Task: estimate the WC result for C15 HfW₂ (space group Fd3̄m, No. 227).
Answer: theoretical band gap 0.0 eV

Task: estimate the r2SCAN result for GaScIn2N4 (space group I-4m2).
Answer: theoretical band gap 0.6 eV

Q: What does LDA give for ZnSiN₂ (space group R3̄m, No. 166) (biaxially strained by +0.8% in the (0001) plane)?
A: The me* is 0.43 m_e.

Task: estimate the PBEsol result for L1₁-ordered PtCu (uniaxially strained by +1.5% along [0001]) (remark: without LO-TO splitting).
Answer: ω_max(Γ) 234 cm^-1

Q: What does AM05 give for Cd₂SSe (space group P4̄m2, No. 115) (uniaxially strained by +2% along [001])?
A: The me* is 0.08 m_e.

Task: estimate the PET-MAD-S 1.6 (machine-learned potential) result for AlNbC (aluminum niobium carbide) (space group R3m, No. 160).
Answer: volume per atom 13 Å3/atom

Q: What does PBEsol give for Ta₃HfC₄ (tantalum hafnium carbide) (space group I4/mmm, No. 139) (remark: without LO-TO splitting)?
A: The ω_max(Γ) is 652 cm^-1.

Task: estimate the PET-OMat-S (machine-learned potential) result for TiAgAl₂ intermetallic (space group P6̄m2, No. 187).
Answer: elastic modulus C44 70.03 GPa, νH 0.281, isotropic aggregate VP 5.901 km s⁻¹, polycrystalline shear wave velocity 3.258 km s⁻¹ and Debye temperature ΘD from the average sound velocity 423.4 K

Task: estimate the PBE result for ScAlN₂ (scandium aluminum nitride) (space group P4̄m2, No. 115) (biaxially strained by -0.8% in the (001) plane) (remark: without LO-TO splitting).
Answer: ω_max(Γ) 653 cm^-1

Task: estimate the PET-MAD-S 1.6 (machine-learned potential) result for SrGaSiH (space group P3m1).
Answer: volume per atom 19 Å3/atom
When it is measured, the volume is 19.00 Å³/atom (diffraction).

Task: estimate the RPBE result for c-BN (biaxially strained by -1% in the (111) plane).
Answer: directionally averaged hole effective mass (harmonic mean) 0.537 m_e

Task: estimate the WC result for LuCdGe (lutetium cadmium germanide) (space group P6₃/mmc, No. 194) (keeping the LuAuGe lattice).
Answer: theoretical band gap 0.0 eV